Calculated properties

Compound  Symmetry  System  expt.  Method  Remark  Result
ScCu2  I4/mmm  -  -  AM05  -  density of states within about 0.2 eV of the Fermi level 0.395 states/eV per atom; mean Fermi velocity 4.931 10⁵ m/s
ferrite (Fe)  -  -  shear modulus 83 GPa (bcc), Young's modulus 210 GPa (α, 293 K), C11 233.1 GPa (single crystal, 300 K)  GGA-PBE  -  density of states within about 0.2 eV of the Fermi level 0.960 states/eV per atom; mean Fermi velocity 3.958 10⁵ m/s; spin polarisation near the Fermi level 47.48 %; shear modulus (Hill average) 85.77 GPa; Young's modulus (Hill average) 224.7 GPa; elastic constant C11 281.8 GPa
BiInO2Se  I4mm  -  -  PBE+D4  -  density of states within about 0.2 eV of the Fermi level 0.170 states/eV per atom
TiMoS2Te2  P-6m2  +0.5% isotropic strain within the (0001) plane  -  r²SCAN  -  density of states within about 0.2 eV of the Fermi level 0.672 states/eV per atom
CdI2-type FeCl2  -  starting from the octahedral 1T polytype  FeCl2 (CdCl2 type, R-3m): ordered moment 4.5 μB (for Fe, extrapolated to 0 K)  LDA (VWN)  -  density of states within about 0.2 eV of the Fermi level 0.831 states/eV per atom; mean Fermi velocity 1.378 10⁵ m/s; spin polarisation near the Fermi level -100 %; largest spin moment on one atom 3.492 μB
1T-NiTe2  P-3m1  -  -  LDA  -  density of states within about 0.2 eV of the Fermi level 0.522 states/eV per atom; mean Fermi velocity 6.233 10⁵ m/s
rock salt ZrP  -  -  -  r²SCAN  -  density of states within about 0.2 eV of the Fermi level 0.451 states/eV per atom; mean Fermi velocity 8.156 10⁵ m/s
SrCdSi3  I4mm  -  -  LDA+SOC  -  density of states within about 0.2 eV of the Fermi level 0.320 states/eV per atom
Zr2NiZnGe2  Immm  -  -  GGA-PBEsol  -  density of states within about 0.2 eV of the Fermi level 0.409 states/eV per atom
B2 LuAu  -  +3% isotropic strain within the (001) plane  -  WC  doubtful: the k-mesh, or the interpolation on it, may be too coarse  density of states within about 0.2 eV of the Fermi level 0.498 states/eV per atom
ZrVCSi  R3m  -  -  AM05  -  density of states within about 0.2 eV of the Fermi level 0.759 states/eV per atom; mean Fermi velocity 2.647 10⁵ m/s; spin polarisation near the Fermi level -4.79 %; largest spin moment on one atom 0.270 μB
CrNbSe4  -  two-dimensional structure, under an in-plane biaxial strain of +2.4%  -  revPBE  -  density of states within about 0.2 eV of the Fermi level 0.175 states/eV per atom; spin polarisation near the Fermi level 58.97 %; largest spin moment on one atom 2.950 μB; energy relative to the unstrained cell 6.659 meV/atom; mean in-plane stress, positive in tension 1.267 N/m
InGaNAs  P3m1  -  -  LDA (VWN)  -  density of states within about 0.2 eV of the Fermi level 0.283 states/eV per atom
RbLaPb2O6  P4/mmm  -  -  revPBE  doubtful  density of states within about 0.2 eV of the Fermi level 0.057 states/eV per atom
BaMnPb2  I4/mmm  -  -  GGA-PBEsol  not the ground state  density of states within about 0.2 eV of the Fermi level 0.804 states/eV per atom; spin polarisation near the Fermi level 1.50 %; largest spin moment on one atom 3.991 μB
PbGe2C  P3m1  -2% isotropic strain within the (0001) plane  -  LDA  -  density of states within about 0.2 eV of the Fermi level 0.445 states/eV per atom; mean Fermi velocity 5.685 10⁵ m/s